First-principles data

* FeNiPt (No. 63): r2SCAN maximum magnetic moment on an individual atom 3.28 Bohr magnetons, J$_{s}$ 1.33 T, magnitude of the spin polarization at the Fermi level 49 %, min(E$_{non}$-FM) − E$_{FM}$ 70 meV per magnetic atom
* Zr$_{9}$Ga$_{2}$C$_{6}$ (No. 10): r2SCAN modulus of elasticity in shear 111 GPa, elastic modulus 270 GPa
* Ga$_{18}$Se$_{17}$ (No. 12): r²SCAN+rVV10 density 4.99 g/cm^3, energy relative to competing phases 50 meV/atom, E$_{coh}$ per atom 3.48 eV per atom
* Hf6N (R-3): r2SCAN volume 19.6 Å^3/atom
* lithium nitride hydride (No. 88): r2SCAN E$_{form}$ -0.46 eV per atom
* SnTa2O6 (C2/c): r2SCAN magnetic moment per atom 0.00 μB/atom
* magnesium telluride (No. 136): r2SCAN density 3.59 g/cm^3, energy relative to competing phases 33 meV/atom, E$_{coh}$ per atom 3.02 eV per atom [measured: MgTe (phase not stated): cohesive energy 2.86 eV per atom (heats of formation); MgTe (wurtzite, P63mc): density 3.85 g/cm³]
* LiMoN$_{2}$ (No. 160): r2SCAN density 5.65 g/cm^3, energy relative to competing phases 45 meV/atom, E$_{coh}$ per atom 4.82 eV per atom, D(E$_{F}$) 0.59 per eV per atom
* TaRh6In5 (Cmmm): r2SCAN E$_{form}$ -0.53 eV per atom
* KHf$_{4}$Ta$_{5}$C$_{8}$Sb$_{2}$ (No. 166): r2SCAN modulus of elasticity in shear 72 GPa, elastic modulus 189 GPa
* Y$_{3}$IrC (No. 63): r2SCAN (remark: the magnetic order is undecided) maximum magnetic moment on an individual atom 0.05 Bohr magnetons, J$_{s}$ 0.03 T, magnitude of the spin polarization at the Fermi level 9 %
* Ba$_{16}$AgHf$_{3}$O$_{24}$ (No. 2), (1-10) surface: r2SCAN ionization energy 3.49 eV
* SrHf8C2N8 (Cmcm): r2SCAN magnetic moment per atom 0.00 μB/atom
* Ca$_{3}$ZnFe$_{12}$Ti$_{16}$O$_{48}$ (No. 8): r²SCAN+U (remark: the magnetic order is undecided) maximum magnetic moment on an individual atom 3.44 Bohr magnetons, J$_{s}$ 0.67 T, min(E$_{non}$-FM) − E$_{FM}$ 0.0 meV per magnetic atom
* tungsten dinitride (No. 205): r2SCAN E$_{form}$ 0.23 eV per atom
* NbGaSi (No. 63): HSE06 magnetic moment per atom 0.00 μB/atom
* HfZrIr$_{2}$Sb$_{2}$ (No. 115): r2SCAN density 11.84 g/cm^3, E$_{coh}$ per atom 6.31 eV per atom
* ZnFeSi$_{2}$N$_{4}$ (No. 4): r2SCAN bulk elastic modulus 209 GPa
* PrNiRhAs$_{2}$ (No. 129): r2SCAN (remark: 4f moments left out; the magnetic order is undecided) maximum magnetic moment on an individual atom 0.17 Bohr magnetons, J$_{s}$ 0.00 T, magnitude of the spin polarization at the Fermi level 0.00 %, min(E$_{non}$-FM) − E$_{FM}$ -3 meV per magnetic atom
* K$_{6}$Ta$_{3}$Ni$_{3}$Zn$_{4}$As$_{10}$ (No. 115): r²SCAN+rVV10 bulk elastic modulus 40 GPa
* LiAlSi$_{2}$As$_{4}$ (No. 7), Na-on-Li substitution: r²SCAN, against HSE06's band edges donor transition level below the conduction band minimum 1.71 eV, min(E$_{T}$ − E$_{V}$, E$_{C}$ − E$_{T}$) for the deepest defect level 0.03 eV
* LiBa$_{3}$LuSi$_{2}$N$_{6}$ (No. 9): r2SCAN magnetic moment per atom 0.00 μB/atom
* barium orthotitanate (No. 14): r2SCAN volume 17.8 Å^3/atom [measured: volume 17.61 Å³/atom (diffraction)]
* ZnAlPS (No. 33): HSE06 calculated energy band gap 3.43 eV